Experiment gives BN (hexagonal layered, P63/mmc) a smallest direct gap of 6.36 eV (film, 300 K, photocurrent excitation spectroscopy). With DFT (PBEsol), we obtain for BN [F-43m] (-1.5% uniaxial strain along [111]) a calculated smallest direct gap of 8.644 eV.